Simulation summary

NbTi2Mo5 (I4/mmm, #139) / r2SCAN meta-GGA / electrical resistivity at 300 K 11.5 uOhm cm
CaMgPd2Al2 (P-3m1, #164) / r2SCAN meta-GGA / electrical resistivity at 300 K 12.7 uOhm cm
Mo4InGeC2 (P-6m2, #187) / DFT (PBEsol) / electrical resistivity at 300 K 32.6 uOhm cm
V2MoSi (Ama2, #40) / DFT (PBEsol) (remark: doubtful) / electrical resistivity at 300 K 85.0 uOhm cm
Ta3Mo3Sb2 (R32, #155), constrained to the V3Mo3Sb2 lattice / DFT (PBEsol) / electrical resistivity at 300 K 17.7 uOhm cm
IrRu3 (P6_3/mmc, #194) / DFT (PBEsol) / electrical resistivity at 300 K 6.9 uOhm cm
LaYGaIn (F-43m, #216) / r2SCAN meta-GGA / electrical resistivity at 300 K 32.2 uOhm cm
CaLuNi2As2 (P-3m1, #164) / DFT (PBEsol) / electrical resistivity at 300 K 20.4 uOhm cm
ScZrRuIr (F-43m, #216) / DFT (PBEsol) / electrical resistivity at 300 K 12.5 uOhm cm
PdNiAgIn2 (P3m1) / DFT (PBEsol) / electrical resistivity at 300 K 10.4 uOhm cm
LaPt2ZnSi2 (P-3m1, #164) / DFT (PBEsol) / electrical resistivity at 300 K 50.6 uOhm cm
iridium (Ir) (R-3m, #166) / r2SCAN meta-GGA / electrical resistivity at 300 K 9.5 uOhm cm [lab value: Ir (fcc, Fm-3m): resistivity = 4.9 μΩ cm]
ordered SrMg0.5Zn0.5 (R3m, #160) / DFT (PBEsol) / electrical resistivity at 300 K 53.3 uOhm cm
HfTaWMo (Pm, #6) / DFT (PBEsol) / electrical resistivity at 300 K 17.6 uOhm cm
Nb2PtAu (Cmmm) / DFT (PBEsol) / electrical resistivity at 300 K 12.1 uOhm cm
La2PdCu3 (Pmm2, #25) / DFT (PBEsol) / electrical resistivity at 300 K 30.4 uOhm cm
Mg2NiAg (P4/mmm, #123) / DFT (PBEsol) / electrical resistivity at 300 K 4.9 uOhm cm
CaRhSiN (P4/nmm, #129) / r2SCAN meta-GGA / electrical resistivity at 300 K 42.8 uOhm cm
Zr2NbMoC3 (R3m, #160), constrained to the Ta2NbMoC3 lattice / r2SCAN meta-GGA / electrical resistivity at 300 K 40.3 uOhm cm
Mg3AgCu2 (P-3m1, #164) / DFT (PBEsol) / electrical resistivity at 300 K 4.3 uOhm cm
TaW (P21/m) / DFT (PBEsol) / electrical resistivity at 300 K 7.1 uOhm cm
PdCuGa4 (P4/mmm, #123) / r2SCAN meta-GGA / electrical resistivity at 300 K 10.4 uOhm cm
Mo2RhIr (Pmmm) / r2SCAN meta-GGA / electrical resistivity at 300 K 7.9 uOhm cm
YNi2Al (P63/mmc) / DFT (PBEsol) / electrical resistivity at 300 K 13.7 uOhm cm
AlB2-type niobium diboride (P6/mmm, #191) / r2SCAN meta-GGA / electrical resistivity at 300 K 9.9 uOhm cm [lab value: resistivity = 12 μΩ cm (295 K, handbook value)]
HfNbZnC (P-3m1) / DFT (PBEsol) / electrical resistivity at 300 K 75.9 uOhm cm
Rh2CuAl (P4/mmm, #123) / DFT (PBEsol) / electrical resistivity at 300 K 14.5 uOhm cm
AgAl (Pmma, #51) / DFT (PBEsol) / electrical resistivity at 300 K 8.8 uOhm cm
MgTiZnPt (F-43m, #216) / r2SCAN meta-GGA / electrical resistivity at 300 K 64.5 uOhm cm
Ta4CN3 (Pmm2, #25) / DFT (PBEsol) / electrical resistivity at 300 K 23.6 uOhm cm
Sr2AuAg (P4/mmm) / DFT (PBEsol) / electrical resistivity at 300 K 14.4 uOhm cm
delafossite PdCoO2 (R-3m) / DFT (PBEsol) / electrical resistivity at 300 K 4.5 uOhm cm [lab value: resistivity = 3.1 μΩ cm (delafossite 3R, in the basal plane, 295 K, four-wire transport on focused-ion-beam-patterned crystal)]